DFT results

Within r²SCAN, Be2GeSiN4 (Pmn21) (temperature: 300) is found to have a lattice contribution to the c-axis thermal conductivity at 300 K from Boltzmann transport theory at the r2SCAN level of 82.46 W m-1 K-1.

Rb<sub>2</sub>CdGeTe<sub>4</sub> (I-42m) (temperature: 300) was studied in r²SCAN, where its lattice contribution to the c-axis thermal conductivity at 300 K from Boltzmann transport theory at the r2SCAN level equals 1.25 W m-1 K-1.

Within r2SCAN+rVV10, BaSe3 (P-421m) (temperature: 300) is found to have a lattice contribution to the c-axis thermal conductivity at 300 K from Boltzmann transport theory at the r2SCAN level of 1.28 W m-1 K-1. Measurements on BaSe3 (P-421m) find a thermal conductivity of 1.07 W/(m K) (polycrystal, 295 K, total thermal conductivity of a semiconductor).

Within r2SCAN+rVV10, Rb<sub>2</sub>BaSnTe<sub>4</sub> (P2<sub>1</sub>/c) (temperature: 300) is found to have a lattice contribution to the c-axis thermal conductivity at 300 K from Boltzmann transport theory at the r2SCAN level of 0.26 W m-1 K-1.

ordered BeSe<sub>0.8</sub>S<sub>0.2</sub> (R3m) (temperature: 300) was studied in r2SCAN+rVV10, where its lattice contribution to the c-axis thermal conductivity at 300 K from Boltzmann transport theory at the r2SCAN level equals 30.17 W m-1 K-1 and its gain in phonon thermal conductivity at 300 K on removing isotope scattering (r2SCAN with a dispersion correction) equals 70.5 %.

Tl6UO12 (R-3) (temperature: 300) was studied in r²SCAN, where its lattice contribution to the c-axis thermal conductivity at 300 K from Boltzmann transport theory at the r2SCAN level equals 2.77 W m-1 K-1.

Within r2SCAN+rVV10, K8Ag4InAl3As8 (P222) (temperature: 300) is found to have a lattice contribution to the c-axis thermal conductivity at 300 K from Boltzmann transport theory at the r2SCAN level of 1.05 W m-1 K-1.

CaTa<sub>2</sub>O<sub>4</sub> (Cmm2) (temperature: 300) was studied in r²SCAN, where its lattice contribution to the c-axis thermal conductivity at 300 K from Boltzmann transport theory at the r2SCAN level equals 45.54 W m-1 K-1.

Within r2SCAN+rVV10, ZnInPS (R3m) (temperature: 300, grain: 20) is found to have a lattice contribution to the c-axis thermal conductivity at 300 K from Boltzmann transport theory at the r2SCAN level of 16.90 W m-1 K-1.

Within r2SCAN+rVV10, MgSnSb2 (I-42d) (temperature: 300) is found to have a lattice contribution to the c-axis thermal conductivity at 300 K from Boltzmann transport theory at the r2SCAN level of 8.03 W m-1 K-1.

Cs<sub>2</sub>HgZn<sub>2</sub>SiTe<sub>6</sub> (C2/c) (temperature: 300) was studied in r2SCAN+rVV10, where its lattice contribution to the c-axis thermal conductivity at 300 K from Boltzmann transport theory at the r2SCAN level equals 0.24 W m-1 K-1.

Be2TeSe (I-42d) (temperature: 300) was studied in r2SCAN+rVV10, where its lattice contribution to the c-axis thermal conductivity at 300 K from Boltzmann transport theory at the r2SCAN level equals 44.70 W m-1 K-1.